DFT results

crystal  space group  case  measured  theory  remark  result
NiMnCa3O6  R-3c  neutral Ni-on-Mn antisite (Ni_Mn), 44-atom cell  -  evGW0@r2SCAN  not the ground state  computed widest DOS gap near the Fermi level EF 3.683 eV; computed highest occupied to lowest unoccupied eigenvalue gap 3.683 eV
Pb5S2SeTe2  Imm2  Br atom occupying a S lattice site (Br_S) (site 1 of 2), 25% Br  -  DFT-LDA  -  computed widest DOS gap near the Fermi level EF 0.236 eV; computed highest occupied to lowest unoccupied eigenvalue gap 0.000 eV
Ga4In2PSb5  P3m1  -  -  PBE0  -  computed widest DOS gap near the Fermi level EF 0.493 eV; computed highest occupied to lowest unoccupied eigenvalue gap 0.493 eV
sillimanite (Al2SiO5)  -  -  band gap = 9.1 eV (single crystal, XPS valence edge plus core-level electron energy loss onset)  TPSSh  -  computed widest DOS gap near the Fermi level EF 6.386 eV; computed highest occupied to lowest unoccupied eigenvalue gap 6.386 eV
hexagonal LiO  P63/mmc  K substituting for Li (site 2 of 2), 1 in 16  undoped LiO (P63/mmc): optical gap = 3.0 eV (powder, 295 K, UV/Vis diffuse reflectance)  DSH  -  computed widest DOS gap near the Fermi level EF 6.873 eV; computed highest occupied to lowest unoccupied eigenvalue gap 6.873 eV
AgAl3As2Se2  P-4m2  -  -  DFT (PBEsol)  -  computed widest DOS gap near the Fermi level EF 1.003 eV; computed highest occupied to lowest unoccupied eigenvalue gap 1.003 eV
Pb2SrF6  Immm  neutral Sr self-interstitial (Sr_i), 36-atom cell  -  DD-RSH-CAM  -  computed widest DOS gap near the Fermi level EF 3.625 eV; computed highest occupied to lowest unoccupied eigenvalue gap 3.414 eV
Mg3CrN4  Pmn21  Si substituting for N (site 1 of 3), 6.25% Si  -  HSE06 hybrid DFT  doubtful  computed widest DOS gap near the Fermi level EF 1.098 eV